Simulation summary

Sc2SiTe (space group R3m) | HSE06 | E_form -1.03 eV/atom
Hg3Cu (space group I4/mmm) | PBEsol | E_form 0.19 eV/atom
La3In2Ga (space group P-3m1) | HSE06 | E_form -0.62 eV/atom
Bi2Te2Se (space group P21/m) | HSE06 (remark: doubtful: it includes the strain energy of another functional's geometry) | E_form -0.23 eV/atom; vs expt.: Bi2Te2Se (R-3m): formation enthalpy -101.6 kJ/mol, or -0.2106 eV/atom (powder, 298 K, EMF of concentration cells)